orthorhombic ScB5As6 in Amm2, No. 38 by rev-vdW-DF2 → theoretical band gap 0.00 eV
tetragonal CaBi2Pb in P4/mmm, No. 123, +0.5% uniaxial strain along [100] by TPSS → density of states N(E) averaged over approximately E_F ± 0.2 eV 0.583 states/eV per atom, average Fermi velocity 6.901 10⁵ m/s, ΔE vs. the undeformed cell 0.010 meV per atom, uniaxial normal stress (compression negative) 0.084 GPa
CuV2S4 in Fd-3m by HSE03 → theoretical band gap 0.00 eV; vs expt.: band gap 0 eV (spinel, a metal, no gap)
hexagonal Si2GeC in P63mc, No. 186, +4.5% biaxial strain in the (0001) plane by GFN1-xTB (tight binding) → theoretical band gap 0.00 eV
wurtzite InP by PBE → bulk modulus K 59 GPa; vs expt.: InP (F-43m): bulk modulus 72.47 GPa
monoclinic SrCu2N2 in P2/m, No. 10, +0.75% biaxial strain in the (010) plane by PBE → atomic volume 14.5 A^3/atom
orthorhombic Zr3GeO8 in Pmmm, No. 47, +2% uniaxial strain along [010] by PET-MAD-S 1.6+D3(BJ) (machine-learned potential) → atomic volume 12.1 A^3/atom; vs expt.: unstrained Zr3GeO8 (I-42m): volume 10.91 Å³/atom (diffraction)
A15 Nb3Ir, +2.4% biaxial strain in the (001) plane, other dimensions held by PBEsol → ΔE vs. the undeformed cell 31.03 meV per atom, mean in-plane stress (negative in compression) 12.40 GPa